Computed values

* ZrTiSe2Te2 [Pm]: DFT-LDA ΔE<sub>f</sub> -1.06 eV atom⁻¹
* Cs<sub>2</sub>SiF<sub>6</sub> [Fm-3m, no. 225]: GGA-PBEsol ΔE<sub>f</sub> -3.18 eV atom⁻¹ [lab value: formation enthalpy -2801 kJ/mol (298 K)]
* ordered Hf<sub>0.5</sub>Zr<sub>0.5</sub>Se<sub>3</sub> [Pm, no. 6], atomically thin sheet, 1-layer: DFT-LDA (remark: doubtful: it includes the strain energy of another functional's geometry) ΔE<sub>f</sub> -1.04 eV atom⁻¹
* MoSeTe [Cm, no. 8]: vdW-DF-C09 (remark: doubtful: it includes the strain energy of another functional's geometry) ΔE<sub>f</sub> -0.42 eV atom⁻¹
* Hf<sub>2</sub>CSi [Pmc2<sub>1</sub>, no. 26]: GGA-PBE (remark: doubtful: it includes the strain energy of another functional's geometry) ΔE<sub>f</sub> -0.40 eV atom⁻¹
* zinc blende AlP [F-43m, no. 216]: r²SCAN ΔE<sub>f</sub> -0.75 eV atom⁻¹ [lab value: formation enthalpy -164.4 kJ/mol (zincblende, 298.15 K)]
* Mo<sub>2</sub>NbTe<sub>8</sub>W [P-6m2]: rVV10 ΔE<sub>f</sub> -0.17 eV atom⁻¹
* HfTi<sub>2</sub>CN<sub>2</sub> [P3m1, no. 156]: MS2 (remark: doubtful: it includes the strain energy of another functional's geometry) ΔE<sub>f</sub> -1.53 eV atom⁻¹
* MnP-type PtGe [Pnma, no. 62]: GGA-PBEsol ΔE<sub>f</sub> -0.51 eV atom⁻¹ [lab value: formation enthalpy -91 kJ/mol (by direct synthesis calorimetry)]
* SnSb [P4/mmm, no. 123]: GGA-PBEsol ΔE<sub>f</sub> -0.01 eV atom⁻¹
* bismuth iron aluminum oxide (Bi$_{2}$FeAlO$_{6}$) [R3, No. 146]: LAK (remark: doubtful: it includes the strain energy of another functional's geometry) ΔE<sub>f</sub> -1.95 eV atom⁻¹
* ordered Sb<sub>2</sub>Se<sub>1.5</sub>Te<sub>1.5</sub> [C2/m, no. 12], atomically thin sheet, 1-layer: PBE+D3(BJ) ΔE<sub>f</sub> -0.11 eV atom⁻¹
* Y2Sc3InN6 [Cm]: DFT-LDA (remark: doubtful: it includes the strain energy of another functional's geometry) ΔE<sub>f</sub> -1.85 eV atom⁻¹
* InLiTe<sub>2</sub> [P3m1, no. 156]: GGA-PBE ΔE<sub>f</sub> -0.57 eV atom⁻¹
* NiZrGe<sub>2</sub> [Pmn2<sub>1</sub>, no. 31]: GGA-PBEsol ΔE<sub>f</sub> -0.52 eV atom⁻¹
* CsAuIBr2 [Fmmm]: GGA-PBE ΔE<sub>f</sub> -0.95 eV atom⁻¹